Benchmark for K2C3O5N4 (P21/c)

Volume: calculated: r2SCAN meta-GGA 13.28 Å³/atom | experiment: 13.35 Å³/atom (296 K, diffraction)